DFT results

TaNbO5 in I4mm was studied in MACE-MPA-0 (machine-learned potential), where its average volume per atom equals 19 Å³ per atom. IrSi in F-43m (at 12 GPa) was studied in PET-OMat-S (machine-learned potential) (remark: without LO-TO splitting), where its highest phonon wavenumber at q = 0 (without LO–TO splitting) equals 455 cm^-1. Si3TiV4 in I4/mcm (+3% biaxial strain in the (001) plane, other dimensions held) was studied in DFT-PBE, where its computed E_gap equals 0.0 eV. Ge2PbSn in P3m1 was studied in DFT (r2SCAN), where its DOS within ~0.2 eV of EF equals 0.072 states/eV per atom. Within MACE-MPA-0 (machine-learned potential), InLaSeTe in R3m is found to have a ΔEf of -1.2 eV per atom. Within DFT (LDA), CGeSn2 in P3m1 (remark: doubtful: it includes the strain energy of another functional's geometry) is found to have a ΔEf of 0.7 eV per atom. Measurements on O2Si (C2221) find a volume of 15.08 Å³/atom (diffraction). Within Vashishta (force field), orthorhombic tridymite (O2Si) in C222_1 is found to have an average volume per atom of 14 Å³ per atom. Within DFT (LDA), O6SnWYb in P4mm (at 3 GPa) is found to have a computed E_gap of 0.0 eV. As measured, Zn2SiO4 (R-3) has a volume of 12.52 Å³/atom (diffraction). Within DFT-PBEsol, Zn2SiO4 in Fd-3m is found to have an average volume per atom of 10 Å³ per atom. LuO3Y in P-3m1 (on the lattice of LaLuO3) was studied in DFT-PBEsol, where its average electron effective mass equals 0.38 mₑ. Within DFT-PBEsol, Al2Ir in P4/mmm (+0.5% uniaxial strain along [110]) is found to have an average volume per atom of 17 Å³ per atom. Within DFT-PBE, GeO6SnZn2 in R3 is found to have a bulk modulus B of 179 GPa. Within PBE0@PBE, Al2GaP3 in C222 is found to have a computed E_gap of 2.9 eV. Within DFT-PBE, S6SnZn5 in P3m1 is found to have a harmonic mean of the directional hole effective masses of 0.560 mₑ. HfO6Sc2Sn in R-3 (at 3 GPa) was studied in hybrid DFT (HSE06), where its computed E_gap equals 3.6 eV. N2NbV in P-6 (-3% biaxial strain in the (0001) plane) was studied in revPBE, where its DOS within ~0.4 eV of EF equals 0.140 states/eV per atom.